First-principles data

Task: estimate the GGA-PBEsol result for Ir2Si [Pnma] (compare: mixture).
Answer: PBEsol equilibrium volume 13.34 Å^3/atom and PBEsol formation energy -0.509 eV atom⁻¹

Q: What does GGA-PBEsol give for As1 In1 O6 Ti1 [P312, #149] (compare: mixture)?
A: The PBEsol equilibrium volume is 10.86 Å^3/atom and the PBEsol formation energy is -1.994 eV atom⁻¹.

Task: estimate the GGA-PBEsol result for Ge1 Sb1 Ti1 [Pnma, #62] (compare: structure).
Answer: PBEsol equilibrium volume 18.47 Å^3/atom and PBEsol formation energy -0.470 eV atom⁻¹
Experiment gives Ge1 Sb1 Ti1 (P4/nmm) a volume of 18.76 Å³/atom (295 K, diffraction).

Q: What does GGA-PBEsol give for Hf1 V2 [I41/amd, #141] (compare: elements)?
A: The PBEsol equilibrium volume is 15.71 Å^3/atom, the PBEsol formation energy is 0.034 eV atom⁻¹ and the maximum local magnetic moment (PBEsol) is 0.00 Bohr magnetons.
Experimentally, Hf1 V2 (Fd-3m) has a volume of 16.97 Å³/atom (diffraction).

Q: What does GGA-PBEsol give for Ir1 La1 Sb1 [Pnma, #62] (compare: mixture)?
A: The PBEsol equilibrium volume is 22.63 Å^3/atom and the PBEsol formation energy is -0.873 eV atom⁻¹.

Q: What does GGA-PBEsol give for B4 Co4 La1 [P42/n, #86] (compare: mixture)?
A: The PBEsol equilibrium volume is 10.35 Å^3/atom and the PBEsol formation energy is -0.496 eV atom⁻¹.

Task: estimate the GGA-PBEsol result for C54 titanium digermanide (compare: elements).
Answer: PBEsol equilibrium volume 15.50 Å^3/atom and PBEsol formation energy -0.519 eV atom⁻¹
As measured, it has a volume of 15.97 Å³/atom (diffraction).

Task: estimate the GGA-PBEsol result for rock salt yttrium monotelluride [Fm-3m, #225] (compare: structure).
Answer: PBEsol equilibrium volume 28.09 Å^3/atom and PBEsol formation energy -1.378 eV atom⁻¹
In experiments on YTe (Fm-3m), the volume is 28.30 Å³/atom (diffraction).

Task: estimate the GGA-PBEsol result for rock-salt SnAs [Fm-3m] (compare: structure).
Answer: PBEsol equilibrium volume 23.31 Å^3/atom and PBEsol formation energy -0.087 eV atom⁻¹

Task: estimate the GGA-PBEsol result for Ti7N8 [Fm-3m] (compare: mixture).
Answer: PBEsol equilibrium volume 9.69 Å^3/atom and PBEsol formation energy -1.775 eV atom⁻¹

Task: estimate the GGA-PBEsol result for CrVO4-type aluminum orthophosphate (compare: structure).
Answer: PBEsol equilibrium volume 9.72 Å^3/atom and PBEsol formation energy -2.644 eV atom⁻¹
As measured, AlPO4 (P3121) has a volume of 12.89 Å³/atom (diffraction). As measured, AlPO4 (phase not stated) has a formation enthalpy of -1733.8 kJ/mol (single crystal, 298 K).

Q: What does GGA-PBEsol give for Pd1 Re1 Zr2 [Fm-3m, #225] (compare: structure)?
A: The PBEsol equilibrium volume is 17.66 Å^3/atom and the PBEsol formation energy is -0.465 eV atom⁻¹.

Task: estimate the GGA-PBEsol result for barium dihydroxide (Ba(OH)2) [C2, #5] (compare: structure).
Answer: PBEsol equilibrium volume 13.00 Å^3/atom and PBEsol formation energy -1.856 eV atom⁻¹
Experimentally, Ba(OH)2 (phase not stated) has a formation enthalpy of -944.7 kJ/mol (298 K). Experimentally, Ba(OH)2 (P21/c) has a volume of 12.44 Å³/atom (200 K, diffraction).

Task: estimate the GGA-PBEsol result for Al1 C2 Li1 O6 [R-3, #148] (compare: mixture).
Answer: PBEsol equilibrium volume 8.70 Å^3/atom and PBEsol formation energy -2.021 eV atom⁻¹

Task: estimate the GGA-PBEsol result for CaBe2Ge2-type YIr2Si2 (compare: structure).
Answer: PBEsol equilibrium volume 16.35 Å^3/atom and PBEsol formation energy -1.099 eV atom⁻¹
In experiments on YIr2Si2 (P4/nmm), the volume is 16.12 Å³/atom (293 K, diffraction).

Task: estimate the GGA-PBEsol result for Cu3 Te2 [P4/nmm, #129] (compare: elements).
Answer: PBEsol equilibrium volume 18.80 Å^3/atom and PBEsol formation energy -0.015 eV atom⁻¹

Q: What does GGA-PBEsol give for Au1 La3 Mg3 Ni2 [P-62m, #189] (compare: mixture)?
A: The PBEsol equilibrium volume is 22.31 Å^3/atom and the PBEsol formation energy is -0.370 eV atom⁻¹.

Q: What does GGA-PBEsol give for Bi2GeTe4 [R-3m] (compare: mixture)?
A: The PBEsol equilibrium volume is 31.33 Å^3/atom and the PBEsol formation energy is -0.181 eV atom⁻¹.
Experimentally, Bi2GeTe4 (R-3m) has a volume of 29.61 Å³/atom (diffraction) and a formation enthalpy of -149.8 kJ/mol (298 K, EMF).

Q: What does GGA-PBEsol give for Gd2Pt [Pnma] (compare: elements)?
A: The PBEsol equilibrium volume is 24.62 Å^3/atom, the PBEsol formation energy is -0.859 eV atom⁻¹ and the maximum local magnetic moment (PBEsol) is 6.99 Bohr magnetons.
When Gd2Pt (Pnma) is measured, the volume is 25.52 Å³/atom (diffraction).

Q: What does GGA-PBEsol give for Ir3 Si1 [I4/mcm, #140] (compare: mixture)?
A: The PBEsol equilibrium volume is 13.58 Å^3/atom and the PBEsol formation energy is -0.408 eV atom⁻¹.
When Ir3 Si1 (I4/mcm) is measured, the formation enthalpy is -36.7 kcal/mol (298 K).

Task: estimate the GGA-PBEsol result for Lu4 Pd3 [I4/mmm, #139] (compare: mixture).
Answer: PBEsol equilibrium volume 20.92 Å^3/atom and PBEsol formation energy -0.752 eV atom⁻¹

Task: estimate the GGA-PBEsol result for Ba1 Na4 O3 [R-3, #148] (compare: mixture).
Answer: PBEsol equilibrium volume 15.82 Å^3/atom and PBEsol formation energy -1.511 eV atom⁻¹